| Crystal | Symmetry | Case | Theory | Remark | Result | expt. |
|---|---|---|---|---|---|---|
| trigonal Bi6AlGa5 | P3m1, no. 156 | - | PET-OMAD-S (machine-learned potential) | - | volume 32 Å³ per atom | - |
| Ge2N2O | Cmc21 | - | PBEsol | doubtful | mean distance to the nearest neighbour 1.790 Å; mean distance from the Ge site to its 4 nearest neighbours 1.816 Å | - |
| trigonal Al2Ni | P-3m1, no. 164 | +1% equibiaxial strain in (0001) | MS2 | doubtful | mean Fermi velocity 5.854 10⁵ m/s | - |
| orthorhombic ordered In0.75Ga0.25 | Cmmm, no. 65 | under 4 GPa | PBEsol | - | density of states within about 0.2 eV of the Fermi level 0.414 states/eV per atom | - |
| tetragonal hafnium silicon selenide | P4/nmm, no. 129 | +2% equibiaxial strain in (001) | PBEsol | - | strain normal to the (001) plane -1.461 % | - |
| 3C-carborundum | - | - | rev-vdW-DF2 | - | formation energy -0.3 eV per atom | formation enthalpy -65.3 kJ/mol, or -0.338 eV/atom (cubic, beta, 298.15 K) |
| ε-iron monosilicide | - | under 2 GPa | PBE | without LO-TO splitting | highest zone-center phonon 472 cm⁻¹ | FeSi (cubic B20, P213) at ambient pressure: highest zone-centre phonon 436 cm⁻¹ (Raman scattering) |
| tetragonal TiZrBa2O6 | P4/mmm, no. 123 | initial symmetry Pmm2 | rigid-ion Morse (force field) | - | volume 14 Å³ per atom | - |
| tetragonal zircon bismuth vanadium tetraoxide | - | - | PBE | without LO-TO splitting | highest zone-center phonon 838 cm⁻¹ | highest zone-centre phonon 858 cm⁻¹ (Raman) |
| rhombohedral NbBiLi2O6 | R-3, no. 148 | - | vdW-DF | - | electron effective mass 1.08 electron masses | - |
| rhombohedral ordered Zr0.4Ti0.6N | R-3m, no. 166 | -3% equibiaxial strain in (0001) | MACE-MPA-0 (machine-learned potential) | - | volume 10 Å³ per atom | - |
| hexagonal CrTa2N3 | P-6, no. 174 | - | PET-OMat-S (machine-learned potential) | without LO-TO splitting | highest zone-center phonon 653 cm⁻¹ | - |
| B2 cobalt monoaluminide | - | - | CHGNet 0.3.0 (machine-learned potential) | - | shear modulus (Hill average) 55.65 GPa; Young's modulus (Hill average) 150.5 GPa; elastic constant C11 225.4 GPa; elastic constant C12 142.5 GPa; elastic constant C44 67.80 GPa; Poisson's ratio (Hill average) 0.352 | Young's modulus 294 GPa (B2) |
| orthorhombic MnDySi3 | Cmmm, no. 65 | - | PBE | - | formation energy -0.4 eV per atom | - |
| CdZn3F8 | C2/m | - | PBEsol | - | shear modulus (Hill average) 30.76 GPa; Young's modulus (Hill average) 83.55 GPa; Poisson's ratio (Hill average) 0.358; longitudinal speed of sound in a polycrystal 5.222 km/s; transverse speed of sound in a polycrystal 2.455 km/s | - |
| tetragonal Ti2SnPbO6 | P4/mmm, no. 123 | - | r2SCAN | doubtful | electron effective mass 0.71 electron masses | - |
| orthorhombic Sn2CO6 | C222, no. 21 | under 3 GPa | PBE | - | theoretical band gap 1.7 eV | - |
| monoclinic Ta2TiPbSe8 | Cm, no. 8 | +1.6% equibiaxial strain in (001) | PBEsol | - | volume 27 Å³ per atom | - |
| hexagonal ordered Hf0.5Zr0.5Mn2 | P6_3mc, no. 186 | without spin polarization | LDA | doubtful: it includes the strain energy of another functional's geometry | energy relative to the ferromagnetic start -2.98 meV per Mn atom | - |
| LiCdF3 | Pm-3m | - | BLYP | - | volume 18 Å³ per atom | - |
| cubic spinel zinc orthosilicate | - | cell parameters taken from Ni2SiO4 | PBEsol | - | theoretical smallest direct gap 2.892 eV | unstrained Zn2SiO4 (willemite, R-3): band gap 5.4 eV |
| monoclinic ordered Sn0.5Si4.5C | Cm, no. 8 | -3% [010] uniaxial strain, lateral dimensions fixed | PBEsol | - | theoretical band gap 0.0 eV | - |
| γ-titanium monoaluminide | - | under 3 GPa | PBE | - | lowest optical phonon at the zone centre (negative if imaginary) 273.5 cm⁻¹ | - |
| CsCu2Br3 | Cmcm | -1.2% biaxial strain in the (001) plane | PBE0+D4 | - | theoretical band gap 4.1 eV | unstrained CsCu2Br3 (Cmcm): optical gap 3.89 eV (powder, photoluminescence excitation peak at room temperature) |